Computed values

At the PBE+D3(BJ) level, S<sub>7</sub>SeSn<sub>4</sub> in P3m1, No. 156 (ε<sub>biax</sub> = +2.4% in the (0001) plane) shows a calculated E<sub>g</sub>^dir of 0.964 eV.
At the rev-vdW-DF2 level, GeSiC2 in R3m shows a volume per atom of 15.1 Å3/atom.
At the DFT (PBEsol) level, YNaOS in P3m1 shows a calculated E<sub>g</sub>^dir of 3.366 eV.
According to PET-OMat-S (machine-learned potential), AlCoMnSi in F-43m, No. 216 (+1.5% strain applied along the [111] axis) has a volume per atom of 11.2 Å3/atom.
At the DFT (PBE) level, InKSe<sub>2</sub> in I-42d, No. 122 (ε<sub>biax</sub> = +1% in the (001) plane) shows an ε<sub>⊥</sub> (normal to the (001) plane) of -1.978 %.
At the DFT (LDA) level, hafnium titanate in C2, No. 5 (ε<sub>biax</sub> = +2% in the (001) plane) shows a calculated band gap E<sub>g</sub> of 2.57 eV. As measured, HfTiO4 (orthorhombic, Pbcn) has an optical gap of 3.42 eV (film, annealed, indirect allowed transition, XPS Hf:Ti 0.38:0.62, optical absorption).
According to DFT (PBE), Al<sub>4</sub>GaInN<sub>6</sub> in Cm, No. 8 (ε<sub>biax</sub> = -1% in the (010) plane) has an a of 11.71 Å, a b lattice parameter of 3.227 Å, a c-axis lattice parameter of 7.537 Å, a crystallographic density D<sub>x</sub> of 4.537 g/cm3, a mean nearest-neighbour (NN) spacing of 1.915 Å and a shortest bond length from In to its first coordination sphere of 2.090 Å.
According to DFT (PBE), In<sub>2</sub>NSb in P3m1, No. 156 has a bulk modulus of 51 GPa.
According to DFT (PBEsol), La<sub>2</sub>LuO<sub>6</sub>Sc in Pm, No. 6 has a formation energy per atom of -3.66 eV atom⁻¹.
According to hybrid DFT (HSE06), an atomically thin sheet of GeSnTe<sub>2</sub> (+2% equibiaxial in-plane strain) has a calculated band gap E<sub>g</sub> of 1.19 eV.
At the DFT (PBE) level, MgHgZn2O4 in P3m1 shows a lowest q = 0 optical phonon frequency ν<sub>opt</sub> (minus sign if imaginary) of 26.79 cm⁻¹.
At the HSE06@PBE level, CdSe<sub>2</sub>Zn in P3m1, No. 156 shows a calculated band gap E<sub>g</sub> of 1.66 eV. In experiments on CdSe2Zn (alloy, F-43m), the band gap is 2.1 eV (experimental value quoted from Adachi's 2009 compilation).
At the DFT (r2SCAN) level, GePdPt<sub>5</sub>Si<sub>5</sub> in Pm, No. 6 shows a formation energy per atom of -0.55 eV atom⁻¹.
At the PET-OMat-S (machine-learned potential) level, an atomically thin sheet of lead bromide (+2.4% equibiaxial in-plane strain) shows a strain energy of 3.935 meV per atom and an average in-plane stress (tensile positive) of 0.434 N/m.
At the LAK level, AlAsGaP in Cm, No. 8 (under uniaxial strain of +3% in the [100] direction, other dimensions fixed) shows an average electron effective mass of 0.39 m_e.
According to DFT (r2SCAN), ruthenium dioxide in Pa-3, No. 205 has a volume per atom of 9.4 Å3/atom. In experiments on RuO2 (P42/mnm), the volume is 10.45 Å³/atom (diffraction).
At the DFT (PBEsol) level, NbRu<sub>2</sub> in Fd-3m, No. 227 shows a density of states within about 0.2 eV of the Fermi energy of 1.237 states/eV per atom.
According to DFT (PBEsol), tetragonal barium titanate (ε<sub>biax</sub> = +1% in the (001) plane) has a volume per atom of 12.8 Å3/atom. Measurements on unstrained BaTiO3 (P4mm) find a volume of 12.86 Å³/atom (diffraction).
At the AM05 level, Cl<sub>6</sub>Rb<sub>3</sub>Sc in Fm-3m, No. 225 shows a volume per atom of 34.7 Å3/atom. In experiments on it, the volume is 30.52 Å³/atom (293 K, diffraction).
According to HSE06@PBE, an atomically thin sheet of Cd<sub>3</sub>Cl<sub>8</sub>Zn has a calculated E<sub>g</sub>^dir of 5.637 eV.
At the hybrid DFT (HSE06) level, cubic SrZrO3 in Pm-3m shows a calculated E<sub>g</sub>^dir of 5.154 eV.
According to DFT (PBEsol), CNb<sub>3</sub>O<sub>2</sub> in P-3m1, No. 164 has a density of states within about 0.4 eV of the Fermi energy of 0.448 states/eV per atom.
At the DFT (PBE) level, IrPdGe2 in Pmc21 shows a formation energy per atom of -0.41 eV atom⁻¹.
According to DFT (PBEsol), Co<sub>5</sub>Fe in P2/m, No. 10 (+3.6% shear deformation between [010] and [001]) has a net magnetization of 1.74 μ_B/atom.